Calculated properties

When SnSi2O6 (space group C2) is calculated with PBE, the formation energy is -2.23 eV atom⁻¹.
When GeScSiV (space group Pmc21) is calculated with PBE (remark: doubtful: it includes the strain energy of another functional's geometry), the formation energy is -0.44 eV atom⁻¹.
We ran AM05 on MnGa6 intermetallic (space group Cmcm) (remark: doubtful: it includes the strain energy of another functional's geometry) and found that its formation energy is -0.09 eV atom⁻¹.
When Cl5Hf2SiSr2 (space group Immm) is calculated with MACE-MPA-0 (machine-learned potential), the formation energy is -1.59 eV atom⁻¹.
When Bi3Ge4InTe10 (space group Pm) is calculated with rev-vdW-DF2 (remark: doubtful), the formation energy is -0.17 eV atom⁻¹.
When In3GaN4 (space group Cm) is calculated with MACE-MPA-0 (machine-learned potential), the formation energy is -0.07 eV atom⁻¹.
In experiments on LiNbO3 (R3c), the formation enthalpy is -1342 kJ/mol (rhombohedral, powder, 298 K, oxide melt solution calorimetry with thermochemical cycle). We ran r2SCAN on trigonal LiNbO3 (relaxed from the Cc phase) and found that its formation energy is -2.80 eV atom⁻¹.
We ran PBE on ordered CuGa0.5In0.5O2 (space group P-3m1) and found that its formation energy is -1.17 eV atom⁻¹.
We ran PBE on ZnAl2Se4 (zinc aluminum selenide) (space group Ama2) and found that its formation energy is -0.81 eV atom⁻¹.
When a sheet of WReS3Se is calculated with PBE, the formation energy is -0.51 eV atom⁻¹.
We ran PBE on AlP2Sb (space group R3m) and found that its formation energy is -0.09 eV atom⁻¹.
We ran PBE+U on MnNbO3 (manganese niobium oxide) (space group R3c) and found that its formation energy is -2.50 eV atom⁻¹.
We ran PBEsol on ordered Mg0.5Cd0.5S0.25Te0.75 (space group Pmm2) and found that its formation energy is -0.68 eV atom⁻¹.
We ran PET-OMat-S (machine-learned potential) on GeS4Sb2 (space group R3m) (remark: doubtful: it includes the strain energy of another functional's geometry) and found that its formation energy is -0.19 eV atom⁻¹.
When BiS4SbSn (space group I-4m2) is calculated with WC (remark: doubtful: it includes the strain energy of another functional's geometry), the formation energy is -0.29 eV atom⁻¹.
When BaBi2 intermetallic (space group P6/mmm) is calculated with PBE, the formation energy is -0.60 eV atom⁻¹.